First-principles data

| Crystal | Case | experiment | Method | Result |
|---|---|---|---|---|
| ZrTe2O8 | sheet | - | r2SCAN | ionization potential 9.4 eV |
| zinc-blende ZnTe | - | volume = 28.08 Å³/atom (diffraction) | LDA | volume 27 Å³ per atom |